Simulation summary

[r2SCAN] GaCr2C in R-3m: CIELAB lightness L* = 77, CIELAB red-green coordinate a* = 2, CIELAB yellow-blue coordinate b* = 4, CIELAB chroma C* = 5
[r2SCAN] Al6PtLa in P4/mmm: lanthanum 5d occupation number per atom = 2.2, lanthanum 5d band centre (filled states only, Fermi level at zero) = -2.47 eV, lanthanum 4f occupation number per atom = 0.2, lanthanum 4f band centre (filled states only, Fermi level at zero) = -1.39 eV, platinum 5d occupation number per atom = 9.0, platinum 5d band centre (filled states only, Fermi level at zero) = -4.66 eV
[r2SCAN] CoCeGe3 in I4mm: ε_2 at 3 eV excluding the intraband (Drude) term = 18, ε_2 at 5 eV excluding the intraband (Drude) term = 11
[r2SCAN+rVV10] 3R-NbS2: first-order pressure coefficient of the electronic gap = -24.1 meV/GPa, calculated slope of E_g versus the natural logarithm of volume = 0.90 eV, calculated change in the smallest direct energy gap per unit volumetric strain = 0.49 eV, log-log slope of magnetic moment versus volume = 0.50, bulk modulus = 37.4 GPa [expt.: bulk modulus 57 GPa (3-layer polytype, powder X-ray diffraction in a diamond anvil cell to 14 GPa)]
[r2SCAN+rVV10] C2H5Li2NO6S in Pna21: carbon 2p occupation number per atom = 2.3, normalized first moment of the occupied C 2p projected density of states about the VBM = -4.98 eV, oxygen 2p occupation number per atom = 4.9, normalized first moment of the occupied O 2p projected density of states about the VBM = -2.66 eV, nitrogen 2p occupation number per atom = 3.8, normalized first moment of the occupied N 2p projected density of states about the VBM = -6.96 eV
[r2SCAN] ScBeRbS3 in Cmcm: r2SCAN band gap without spin-orbit coupling = 2.43 eV
[r2SCAN+U] Mn2Fe3NbP6O24 in R3: log-log slope of magnetic moment versus volume = 0.07, bulk modulus = 132 GPa
[HSE06] cubic perovskite PaRbO3: calculated energy gap = 4.97 eV